Crystal & Symmetry & System & Method & Remark & Theoretical bandgap [eV] & measured \\
\hline
ordered CdS0.5Se0.5 & R3m & (11-20) surface, slab thickness = 6.4 Å & WC & - & 1.54 & - \\
Cu2AlGaSe4 & I-4 & - & PBEsol & - & 0.31 & CuAl0.5Ga0.5Se2 (alloy): band gap = 2.21 eV (single crystal, 10 K, from A exciton series, wavelength-modulated reflectivity) \\
Mg3Zn3TeSe5 & P31m & - & HSE06@PBE & - & 2.67 & - \\
CuPt-ordered GaP0.5As0.5 & - & (11-20) surface, slab thickness = 9.7 Å & PBE & - & 0.80 & bulk GaP0.5As0.5 (alloy, F-43m): band gap = 2.05 eV \\
LaYO3 & - & film, in (010) orientation,, film thickness ~8 Å, plane indexed on the ordered lattice, Lu replacing the outermost La atoms & HSE06@PBE & - & 4.09 & - \\
HfS2 & P6_3mc & 2D sheet, N = 2 layers & r2SCAN+rVV10 & - & 1.47 & HfS2 (P-3m1): band gap = 2.06 eV (an indirect gap, at 20 K, by optical transmittance and thermoreflectance, on a single crystal) \\
ε-Lu2S3 & - & (0001) surface, slab thickness = 9.0 Å & HSE06@PBE & - & 3.59 & bulk Lu2S3 (R-3c): band gap = 3.2 eV \\
As2S3 & Pnma & - & LDA & - & 0.97 & As2S3 (amorphous): optical gap = 2.32 eV (298 K, Tauc gap) \\
Li3PS2Se2 & P-42_1m & (100) surface, slab thickness = 12.3 Å & PBE & - & 1.95 & - \\
HfTiNbN3 & Imm2 & (010) surface, 4.4 Å film & PBEsol & - & 0.00 & - \\
GaS & P6_3mc & - & PBE0@PBE & - & 2.89 & GaS (phase not stated): band gap = 2.5 eV (indirect, bulk) \\
GeSb2SeTe3 & R3m & 2D sheet, layer count 1 & HSE06 & doubtful: the step to a band edge, which was taken from another method's bands, may not hold here & 0.45 & - \\
SnGeSSe & Pm & - & optB86b-vdW & - & 0.66 & - \\
In2GaAlSb4 & Cm & (010) surface, slab thickness = 6.8 Å & r2SCAN+D3(BJ) & - & 0.37 & - \\
3C-SiC & - & - & GW (G0W0 from PBE) & - & 2.21 & band gap = 2.2 eV (3C, bulk) \\
Cd3SeTe2 & Imm2 & (100) surface, slab thickness = 9.0 Å & WC & - & 1.60 & - \\